Compound; Symmetry; System; Theory; Remark; Result; experiment
Na2MnTeO6; R3; -; DFT-HSE06; -; "calculated largest gap near EF 4.003 eV; calculated E_gap (HOMO-LUMO) 4.003 eV; largest single-site spin moment (m_max) 2.774 μB"; -
cubic perovskite RbNiF₃; -; Li substitutional on Ni, substituted fraction x = 1/6; DFT-r2SCAN; doubtful: the moment doesn't fit the electron count, so bands are partly filled on this k-mesh; "calculated largest gap near EF 2.209 eV; calculated E_gap (HOMO-LUMO) 0.000 eV"; -
monoclinic In₂Ga₂PAs₃; Pm; Si substitutional on As (site 6 of 6), substituted fraction x = 1/12; r2SCAN+rVV10; -; "calculated largest gap near EF 0.306 eV; calculated E_gap (HOMO-LUMO) 0.000 eV"; -
K2NiF4-type Ca₂SiO₄; -; -; AM05; -; "calculated largest gap near EF 4.294 eV; calculated E_gap (HOMO-LUMO) 4.294 eV"; -
rhombohedral Ga₇Te₁₀; R32; P substitutional on Te (site 3 of 5), substituted fraction x = 1/20; DFT-r2SCAN; -; "calculated largest gap near EF 1.040 eV; calculated E_gap (HOMO-LUMO) 0.000 eV"; -
monoclinic Sn₅S₆Se₄; Cm; Ga substitutional on Sn (next to 6 S), substituted fraction x = 1/10; DFT (LDA); -; "calculated largest gap near EF 0.298 eV; calculated E_gap (HOMO-LUMO) 0.000 eV"; undoped SnS1.2Se0.8 (alloy, P-3m1): optical gap 1.71 eV (300 K, piezoreflectance)
monoclinic Sc₃InAl₂N₆; P2/m; neutral vacancy on the Al sublattice, supercell of 24 atoms; DFT-HSE06; doubtful: the cell, or its vacuum, may be too small for this result; "calculated largest gap near EF 1.228 eV; calculated E_gap (HOMO-LUMO) 0.333 eV; net spin magnetic moment per cell 1 μB; largest single-site spin moment (m_max) 0.300 μB"; -
scheelite-type CaMoO₄; I4₁/a; -; optB88-vdW; -; "calculated largest gap near EF 3.330 eV; calculated E_gap (HOMO-LUMO) 3.330 eV"; band gap 4.76 eV (single crystal, optical absorption edge)
In5P3S3; Pm; Zn substituting for In (next to 1 P and 3 S), 1 in 15; r2SCANh; doubtful; calculated largest gap near EF 1.146 eV; -
tetragonal K₅PdO₂Br; P4/mmm; -; AM05; -; "calculated largest gap near EF 0.637 eV; calculated E_gap (HOMO-LUMO) 0.637 eV"; -
monoclinic Na₅GaGe₂; P2₁/m; Pb substitutional on Ga, substituted fraction x = 1/4; DFT-HSE06; -; "calculated largest gap near EF 0.283 eV; calculated E_gap (HOMO-LUMO) 0.000 eV"; -
cinnabar-type HgSe; P3₂21; Ge substitutional on Se, substituted fraction x = 1/12; HSE06+D3(BJ); -; "calculated largest gap near EF 0.652 eV; calculated E_gap (HOMO-LUMO) 0.652 eV"; undoped HgSe (F-43m): band gap 0.0 eV (zero-gap material)
CaMgP₂Se₆; -; neutral vacancy on the Se sublattice in a sheet, supercell of 30 atoms; DFT-HSE06; -; "calculated largest gap near EF 3.105 eV; calculated E_gap (HOMO-LUMO) 3.105 eV"; -
Ga2NP; P-4m2; -; HLE16; -; "calculated largest gap near EF 1.192 eV; calculated E_gap (HOMO-LUMO) 1.192 eV"; -
tetragonal Zr₃GeO₈; I4̄2m; Re substitutional on Ge, substituted fraction x = 1/4; MS0; -; "calculated largest gap near EF 2.428 eV; calculated E_gap (HOMO-LUMO) 0.340 eV"; -
monoclinic YPb₂SbO₆; C2/m; -; DFT-HSE06; -; "calculated largest gap near EF 3.377 eV; calculated E_gap (HOMO-LUMO) 3.377 eV"; -
orthorhombic TiSi₄C₅; Imm2; B substitutional on C (next to 4 Si), substituted fraction x = 1/25; DFT-PBEsol; -; "calculated largest gap near EF 0.804 eV; calculated E_gap (HOMO-LUMO) 0.000 eV"; -
monoclinic Mo₄S₄SeTe₃; Cm; neutral Te antisite on the Mo site (next to 4 S and 2 Te), supercell of 24 atoms; r2SCAN+D3(BJ); -; "calculated largest gap near EF 0.237 eV; calculated E_gap (HOMO-LUMO) 0.060 eV"; -
CdGeTeO6; P312; neutral O vacancy, 27-atom cell; r2SCAN0; -; "calculated largest gap near EF 3.900 eV; calculated E_gap (HOMO-LUMO) 3.900 eV"; -
orthorhombic In₃GaAl₃As₇; Imm2; -; DFT-PBEsol; -; "calculated largest gap near EF 0.494 eV; calculated E_gap (HOMO-LUMO) 0.494 eV"; -
tetragonal Mg₂CdHgSe₄; I4̄2m; Sb substitutional on Mg, x_Sb = 12.5%; DFT-r2SCAN; -; "calculated largest gap near EF 0.669 eV; calculated E_gap (HOMO-LUMO) 0.000 eV"; -
ScSb3Se3Te3; Cm; neutral Se interstitial, 30-atom cell; HSE06+D3; -; "calculated largest gap near EF 0.573 eV; calculated E_gap (HOMO-LUMO) 0.573 eV"; -
β-GaS; P63/mmc; Na substituting for Ga, 1 in 16; Hartree-Fock; -; "calculated largest gap near EF 6.434 eV; calculated E_gap (HOMO-LUMO) 6.434 eV"; undoped GaS (P63/mmc): band gap 2.5 eV
Cd4Zn2S3Te3; P3m1; -; DFT-HSE06; -; "calculated largest gap near EF 0.993 eV; calculated E_gap (HOMO-LUMO) 0.993 eV"; -
tetragonal MgAg₂SnS₄; P4̄2m; Cd substitutional on Ag, substituted fraction x = 1/8; DFT-PBEsol; doubtful; calculated largest gap near EF 0.359 eV; -
monoclinic Sr₂SiO₄; -; H substitutional on O (site 3 of 4), substituted fraction x = 1/16; SCAN0; -; "calculated largest gap near EF 3.881 eV; calculated E_gap (HOMO-LUMO) 3.006 eV; net spin magnetic moment per cell 1 μB; largest single-site spin moment (m_max) 0.131 μB"; -
triclinic NbSeO₅; P1; Sc substitutional on Nb (6-fold site), substituted fraction x = 1/4; DFT-HSE06; -; "calculated largest gap near EF 4.131 eV; calculated E_gap (HOMO-LUMO) 4.131 eV"; -
monoclinic La₄N₂O₃; C2/m; neutral native O interstitial, supercell of 45 atoms; DFT-HSE06; -; "calculated largest gap near EF 2.639 eV; calculated E_gap (HOMO-LUMO) 2.639 eV"; -
double perovskite Ba₂YSbO₆; Fm3̄m; Ti substitutional on Y, substituted fraction x = 1/4; DD-PBE0; -; "calculated largest gap near EF 3.635 eV; calculated E_gap (HOMO-LUMO) 3.635 eV; net spin magnetic moment per cell 1 μB; largest single-site spin moment (m_max) 0.806 μB"; -
triclinic In₂Te₅; P1; Si substitutional on In (site 2 of 2), substituted fraction x = 1/8; r2SCAN+rVV10; -; "calculated largest gap near EF 0.640 eV; calculated E_gap (HOMO-LUMO) 0.000 eV"; -
monoclinic Zn₄In₄PO₉; Cm; dopants close together; DFT-HSE06; -; "calculated largest gap near EF 0.901 eV; calculated E_gap (HOMO-LUMO) 0.901 eV"; -
Ga4Al2N5P; Cm; -; DFT-HSE06; -; "calculated largest gap near EF 0.988 eV; calculated E_gap (HOMO-LUMO) 0.988 eV"; -